{"compound": "RhNi3", "space_group": "I4/mmm", "method": "GGA-PBEsol", "lattice constant a [Å]": 3.549, "lattice constant c [Å]": 7.178, "density [g/cm³]": 10.25, "mean distance to the nearest neighbour [Å]": 2.509, "shortest distance between two atoms [Å]": 2.509}
{"compound": "epsilon-iron", "method": "GGA-PBEsol", "lattice constant a [Å]": 2.428, "lattice constant c [Å]": 3.844}
{"compound": "CaBa5", "space_group": "Amm2", "method": "r²SCAN", "lattice constant a [Å]": 7.251, "lattice constant b [Å]": 4.385, "lattice constant c [Å]": 23.16, "density [g/cm³]": 3.278, "mean distance to the nearest neighbour [Å]": 4.330, "shortest distance between two atoms [Å]": 4.300}
{"compound": "ordered Hg0.5Zn0.5Te", "space_group": "Pmn2_1", "method": "r²SCAN", "lattice constant a [Å]": 4.469, "lattice constant b [Å]": 8.969, "lattice constant c [Å]": 6.344}
{"compound": "beta-Li3PO4", "space_group": "Pmn21", "expt.": "a = 6.13, c = 4.87 Å (powder X-ray diffraction, on the paper's own axes)", "method": "HSE", "lattice constant a [Å]": 6.086, "lattice constant b [Å]": 5.220, "lattice constant c [Å]": 4.842}
{"compound": "YVO4", "space_group": "I41/amd", "system": "K substituting for Y, 1 in 6", "method": "r²SCAN", "lattice constant a [Å]": 7.206, "lattice constant c [Å]": 6.360, "mean distance from the doped site to its 8 nearest neighbours [Å]": 2.543, "change in volume per atom [%]": 3.150}
{"compound": "CrScSr3O6", "space_group": "R-3c", "system": "Ba at the Sr position (Ba_{Sr}), Ba doping level: 16.7%", "method": "HSE", "remark": "not the ground state", "lattice constant a [Å]": 9.781, "lattice constant c [Å]": 10.94, "mean distance from the doped site to its 8 nearest neighbours [Å]": 2.710, "change in volume per atom [%]": 2.376}
{"compound": "La2InBi5", "space_group": "Cmmm", "method": "r²SCAN", "lattice constant a [Å]": 9.670, "lattice constant b [Å]": 9.961, "lattice constant c [Å]": 5.121}
{"compound": "KInP", "space_group": "P-1", "method": "HSE", "lattice constant a [Å]": 10.94, "lattice constant b [Å]": 4.221, "lattice constant c [Å]": 7.728, "density [g/cm³]": 3.502, "mean distance to the nearest neighbour [Å]": 2.841, "mean distance from P to its 3 nearest neighbours [Å]": 2.650}
{"compound": "V2NbMoS8", "space_group": "Imm2", "system": "Hf substituting for V, 1 in 4", "method": "rVV10", "lattice constant a [Å]": 3.312, "lattice constant b [Å]": 24.23, "lattice constant c [Å]": 5.739, "mean distance from the doped site to its 6 nearest neighbours [Å]": 2.524, "change in volume per atom [%]": 2.994}
{"compound": "CoGdSi3", "space_group": "I4mm", "system": "Al at the Si position (Al_{Si}) (5-fold site), 1/15 substitution", "method": "GGA-PBEsol", "lattice constant a [Å]": 4.039, "lattice constant c [Å]": 9.494, "mean distance from the doped site to its nearest neighbour [Å]": 2.287, "change in volume per atom [%]": 0.814}
{"compound": "La2Ni4AgSb3", "space_group": "P-4m2", "method": "r²SCAN", "lattice constant a [Å]": 4.431, "lattice constant c [Å]": 10.04, "density [g/cm³]": 8.303, "mean distance to the nearest neighbour [Å]": 2.672, "mean distance from Ag to its 4 nearest neighbours [Å]": 2.543}
{"compound": "Mo2W3Ta2", "system": "film with its surfaces parallel to the (10-11) planes, slab thickness of about 11 Å, surface indexed in the ordered cell", "method": "GGA-PBEsol", "lattice constant a [Å]": 4.487, "lattice constant b [Å]": 13.12, "mean distance to the nearest neighbour [Å]": 2.643, "height between the outermost atoms [Å]": 10.43}
{"compound": "AuCaAs", "space_group": "P31m", "method": "r²SCAN", "lattice constant a [Å]": 7.190, "lattice constant c [Å]": 4.245}
{"compound": "beta-MgMoO4", "space_group": "C2/m", "system": "P substituting for Mg (site 1 of 2), 25% P", "method": "HSE", "lattice constant a [Å]": 10.18, "lattice constant b [Å]": 9.745, "lattice constant c [Å]": 7.041, "mean distance from the doped site to its 6 nearest neighbours [Å]": 2.325, "change in volume per atom [%]": 3.514}
{"compound": "Cr3W", "space_group": "Fm-3m", "method": "r²SCAN", "lattice constant a [Å]": 5.857}
{"compound": "GaCu4Y", "space_group": "Cmmm", "system": "Zn at the Ga position (Zn_{Ga}), 1/6 substitution", "method": "r²SCAN", "lattice constant a [Å]": 5.042, "lattice constant b [Å]": 8.691, "lattice constant c [Å]": 4.100, "mean distance from the doped site to its 8 nearest neighbours [Å]": 2.514, "change in volume per atom [%]": -0.084}
{"compound": "germanium disulfide", "space_group": "I-42d", "system": "Te at the S position (Te_{S}), 1/32 substitution", "method": "HSE", "lattice constant a [Å]": 5.769, "lattice constant c [Å]": 9.047, "mean distance from the doped site to its 2 nearest neighbours [Å]": 2.537, "change in volume per atom [%]": 1.676}
{"compound": "VZrHfS6", "system": "In at the vanadium position (In_{V}) in a sheet, 1/4 substitution", "method": "GGA-PBEsol", "lattice constant a [Å]": 6.101, "height between the outermost atoms [Å]": 3.036, "mean distance from the doped site to its 6 nearest neighbours [Å]": 2.621, "change in area per atom [%]": 2.197}
{"compound": "ordered InP0.5As0.5", "space_group": "Pmn2_1", "system": "Zn at the In position (Zn_{In}) (next to 4 As), 1/16 substitution", "method": "r²SCAN", "lattice constant a [Å]": 4.228, "lattice constant b [Å]": 16.99, "lattice constant c [Å]": 5.937, "mean distance from the doped site to its 4 nearest neighbours [Å]": 2.462, "change in volume per atom [%]": -1.592}
{"compound": "Co8RuS8", "space_group": "I4/mmm", "system": "Se at the S position (Se_{S}) (4-fold site), 1/16 substitution", "method": "r²SCAN", "lattice constant a [Å]": 6.943, "lattice constant c [Å]": 9.825, "mean distance from the doped site to its 4 nearest neighbours [Å]": 2.220, "change in volume per atom [%]": 1.159}
{"compound": "Ni2Hf3Si4", "space_group": "C2/m", "method": "r²SCAN", "lattice constant a [Å]": 9.563, "lattice constant b [Å]": 3.906, "lattice constant c [Å]": 7.587}
{"compound": "inverse Heusler CoFe2Ge", "expt.": "a = 5.76 Å (polycrystal, 295 K, X-ray diffraction)", "method": "r²SCAN", "lattice constant a [Å]": 5.688}
{"compound": "Ba2GaAsP", "space_group": "Pmmn", "method": "r²SCAN", "lattice constant a [Å]": 4.538, "lattice constant b [Å]": 8.596, "lattice constant c [Å]": 7.962, "density [g/cm³]": 4.814, "mean distance to the nearest neighbour [Å]": 2.802, "shortest distance between two atoms [Å]": 2.419}
{"compound": "Mn3WTi2", "space_group": "P4/mmm", "system": "Fe at the Mn position (Fe_{Mn}) (8-fold site), Fe doping level: 16.7%", "method": "GGA-PBEsol", "lattice constant a [Å]": 2.942, "lattice constant c [Å]": 8.832, "mean distance from the doped site to its 8 nearest neighbours [Å]": 2.530, "change in volume per atom [%]": -0.563}
{"compound": "CuTi5", "space_group": "Cmmm", "system": "Ni at the Cu position (Ni_{Cu}), 1/6 substitution", "method": "r²SCAN", "lattice constant a [Å]": 3.984, "lattice constant b [Å]": 12.04, "lattice constant c [Å]": 4.034, "mean distance from the doped site to its 12 nearest neighbours [Å]": 2.792, "change in volume per atom [%]": -0.245}
{"compound": "InRhZrMg", "space_group": "F-43m", "method": "r²SCAN", "lattice constant a [Å]": 6.599}
{"compound": "InTaO4", "space_group": "I41md", "method": "r²SCAN", "lattice constant a [Å]": 6.793, "lattice constant c [Å]": 6.442}
{"compound": "Ti4Pt3", "space_group": "R-3", "system": "Hf substituting for Ti (site 2 of 3), 1 in 16", "method": "r²SCAN", "lattice constant a [Å]": 12.03, "lattice constant c [Å]": 5.359, "mean distance from the doped site to its 14 nearest neighbours [Å]": 2.946, "change in volume per atom [%]": 0.891}
{"compound": "ZnGeSn2O6", "space_group": "R3", "system": "Al substituting for Ge, 1 in 4", "method": "r²SCAN", "lattice constant a [Å]": 5.369, "lattice constant c [Å]": 14.39, "mean distance from the doped site to its 6 nearest neighbours [Å]": 1.969, "change in volume per atom [%]": 0.184}
{"compound": "AuRhLa3", "space_group": "Cmcm", "method": "r²SCAN", "lattice constant a [Å]": 4.133, "lattice constant b [Å]": 13.59, "lattice constant c [Å]": 10.71, "density [g/cm³]": 7.913, "mean distance to the nearest neighbour [Å]": 2.915, "shortest distance between two atoms [Å]": 2.864}
{"compound": "AlRbCs2Cl6", "space_group": "Fm-3m", "method": "HSE", "lattice constant a [Å]": 10.92}